crystal & space group & case & method & result & observed \\
\hline
C6H16Ga2Cl4N2 & P-1, #2 & using the C6H16Al2Cl4N2 cell parameters & rVV10 & hole effective mass (harmonic mean over directions) 2.378 m_e & - \\
Mo3Al2C & P4132 & - & PET-MAD-S 1.6 (machine-learned potential) & mean atomic volume 13 Å³/atom & - \\
MnPS3 (manganese phosphorus trisulfide) & C2/m, #12 & - & r2SCAN+rVV10 & largest atomic spin magnetic moment 4.375 Bohr magnetons & ordered moment 4.43 μB (for Mn, by neutron diffraction) \\
Co2 Fe1 N1 Pt1 & P4/mmm, #123 & under 9 GPa pressure & DFT-PBEsol & net spin moment 1.2 μ_B/atom & - \\
Cs4Ag2AsBi & Amm2 & - & DFT-PBEsol & formation energy from the elements -0.3 eV/atom & - \\
Nb1 P1 V2 & Cmcm, #63 & - & PBEsol+DMFT & computed Eg 0.0 eV & - \\
Cs1 Na2 O1 Se3 Ta1 & Cm, #8 & - & hybrid DFT (HSE06) & electron band mass 1.21 m_e & - \\
Co7Ir & I4/mmm & - & PBEsol+DMFT & max. long-lived d moment (PM state) 1.144 Bohr magnetons; highest instantaneous on-site magnetic moment of the d electrons 1.728 Bohr magnetons; quasiparticle mass enhancement 3.442 & - \\
Nb3 Ni4 & I4/mmm, #139 & - & SG4 & density of states within about 0.2 eV of the Fermi energy 0.692 states/eV per atom & - \\
C10H10Cl4N2Pt & C2/m, #12 & under 3 GPa pressure & rVV10 & frequency of the lowest Γ-point optical mode (negative values denote imaginary frequencies) 61.85 1/cm & - \\
CoCu & P-3m1 & - & PET-OMat-S (machine-learned potential) & GH 68.42 GPa; Young's modulus E in the Hill approximation 180.3 GPa; elastic constant C11 291.1 GPa; elastic constant C12 120.9 GPa; elastic constant C13 91.63 GPa; elastic constant C33 294.1 GPa & - \\
Nb2RhCo3 & R-3m & - & MACE-MPA-0 (machine-learned potential) & frequency of the lowest Γ-point optical mode (negative values denote imaginary frequencies) 18.54 1/cm & - \\